DFT results

## Ga3Lu in I4/mmm, tetragonal
r2SCAN-L results
electronic density of states near the Fermi level (within about 0.4 eV): 0.460 states/eV per atom

## InAg6Mg5 in Immm, orthorhombic
GGA-PBEsol results
electronic density of states near the Fermi level (within about 0.4 eV): 0.262 states/eV per atom

## Sc3Y3AsSe5 in Cm, monoclinic
r2SCAN meta-GGA results
electronic density of states near the Fermi level (within about 0.4 eV): 0.488 states/eV per atom

## ordered In0.5Ga0.5Se in Imma, orthorhombic
GGA-PBEsol results
electronic density of states near the Fermi level (within about 0.4 eV): 0.364 states/eV per atom
highest Gamma-point phonon wavenumber of the calculated cell: 159.7 cm^-1
energy per atom referenced to the P4/mmm atomic arrangement: -5.399 meV per atom

## Ni4Co5WTa2 in Pmm2, orthorhombic
v2-sregTM results
electronic density of states near the Fermi level (within about 0.4 eV): 0.605 states/eV per atom

## Ni2FeRhO6 in R3, rhombohedral, R3 site ordering, fraction of unlike pairs = 50%
vdW-DF2 results
electronic density of states near the Fermi level (within about 0.4 eV): 0.634 states/eV per atom
spin polarisation near the Fermi level: 12.08 %
maximum local spin moment: 1.111 μB

## Pt5Ti2Al7 in Cmmm, on the lattice of Pt5Cu2Al7
BEEF-vdW results
electronic density of states near the Fermi level (within about 0.4 eV): 0.578 states/eV per atom

## InBa in Pm-3m, cubic
GGA-PBEsol results
electronic density of states near the Fermi level (within about 0.4 eV): 0.799 states/eV per atom
total energy with respect to the P-1 structure: 42.40 meV per atom

## orthorhombic NiTiSi in Pnma, orthorhombic, +3.6% [010]/[001] shear strain
TASK results
electronic density of states near the Fermi level (within about 0.4 eV): 0.426 states/eV per atom

## NbCrCN in P4/mmm, tetragonal, +2.4% (001) biaxial strain
TPSS results
electronic density of states near the Fermi level (within about 0.4 eV): 0.364 states/eV per atom
maximum local spin moment: 2.582 μB

## Ge3Sn8C in P3m1, trigonal, ε_biax = +3% in the (0001) plane, all other strains zero
rMS-RPBEl results
electronic density of states near the Fermi level (within about 0.4 eV): 0.178 states/eV per atom

## NbCuNi in Pma2
HSE06 hybrid DFT results
electronic density of states near the Fermi level (within about 0.4 eV): 0.964 states/eV per atom

## Mo4WSi3 in I4/mcm, tetragonal
DFT-LDA results
electronic density of states near the Fermi level (within about 0.4 eV): 0.640 states/eV per atom

## Ti4CoNiAl5 in Pm, -1% biaxial strain in the (010) plane
TM results
electronic density of states near the Fermi level (within about 0.4 eV): 0.591 states/eV per atom

## Ni2NpSi2 in I4/mmm, tetragonal
HSE06 hybrid DFT results
electronic density of states near the Fermi level (within about 0.4 eV): 0.579 states/eV per atom
spin polarisation near the Fermi level: -13.69 %

## Ga3Co12Ir in P4/mmm, tetragonal
GGA-PBEsol results
electronic density of states near the Fermi level (within about 0.4 eV): 1.547 states/eV per atom
spin polarisation near the Fermi level: -43.05 %
maximum local spin moment: 1.306 μB

## SnSi5 in P3m1, trigonal
r2SCAN meta-GGA results
electronic density of states near the Fermi level (within about 0.4 eV): 0.081 states/eV per atom

## Pb3MnBi2O9 in P-3m1
GGA-PBEsol results
electronic density of states near the Fermi level (within about 0.4 eV): 0.109 states/eV per atom
spin polarisation near the Fermi level: 20.04 %
maximum local spin moment: 2.626 μB

## Y4GeBiSe2 in Imma, orthorhombic, 0.5 GPa
WC results
electronic density of states near the Fermi level (within about 0.4 eV): 0.286 states/eV per atom

## SnPTe3 in P21/m, monoclinic
r2SCAN meta-GGA results
electronic density of states near the Fermi level (within about 0.4 eV): 0.349 states/eV per atom

## CuGeO3 in P21/c, monoclinic, +3% (001) biaxial strain
vdW-DF2 results
electronic density of states near the Fermi level (within about 0.4 eV): 0.482 states/eV per atom

## Ni6Al5Si in Cmmm
TM results
electronic density of states near the Fermi level (within about 0.4 eV): 0.396 states/eV per atom

## ordered PdSe0.5S1.5 in P21, monoclinic
rVV10 results
electronic density of states near the Fermi level (within about 0.4 eV): 0.221 states/eV per atom
Hill shear modulus: 21.86 GPa
Hill-averaged Young's modulus: 56.66 GPa
ν_VRH: 0.296
isotropic aggregate V_P: 3.792 km/s
speed of sound (shear waves, polycrystal): 2.041 km/s

## ordered Hf0.5Zr0.5TiVRu in P-4m2, tetragonal
GGA-PBEsol results
electronic density of states near the Fermi level (within about 0.4 eV): 1.059 states/eV per atom
maximum local spin moment: 1.644 μB

## CrAg3 in I4/mmm
DFT-LDA results
electronic density of states near the Fermi level (within about 0.4 eV): 0.330 states/eV per atom
maximum local spin moment: 3.561 μB

## Y3As2Bi in P-3m1, P3m1 order with 17% unlike pairs
r2SCAN meta-GGA results
remark: doubtful: a label or description may not fit the structure that was computed
electronic density of states near the Fermi level (within about 0.4 eV): 0.137 states/eV per atom
relative energy vs. the P-3m1 ordering with 33% heteroatomic pairs: -1.609 meV per atom

## SbAs in Pmma, orthorhombic, Pmma site ordering, fraction of unlike pairs = 33%
PBEsol+D3(BJ) results
remark: doubtful
electronic density of states near the Fermi level (within about 0.4 eV): 0.222 states/eV per atom

## Cr5CuSe8 in F-43m, cubic
LAK results
electronic density of states near the Fermi level (within about 0.4 eV): 0.267 states/eV per atom
spin polarisation near the Fermi level: 91.05 %
maximum local spin moment: 3.565 μB

## ordered TiSe1.5Te0.25S0.25 in P1, triclinic, using the Mo4Se6TeS cell parameters
rVV10 results
electronic density of states near the Fermi level (within about 0.4 eV): 0.380 states/eV per atom

## FeIr2 in Fmmm
GAM results
electronic density of states near the Fermi level (within about 0.4 eV): 1.093 states/eV per atom
maximum local spin moment: 3.025 μB

## CuF2 in I4/mmm, tetragonal
r2SCAN meta-GGA results
remark: not the ground state
electronic density of states near the Fermi level (within about 0.4 eV): 1.157 states/eV per atom
maximum local spin moment: 0.721 μB
measured: CuF2 (monoclinic distorted rutile, P21/c): ordered moment 0.75 μB (for Cu, neutron powder diffraction)

## FeCaSrRaS6 in F-43m, cubic, ↑↓↑↓ spin stacking of (001) planes
r2SCAN meta-GGA results
electronic density of states near the Fermi level (within about 0.4 eV): 0.607 states/eV per atom
maximum local spin moment: 2.523 μB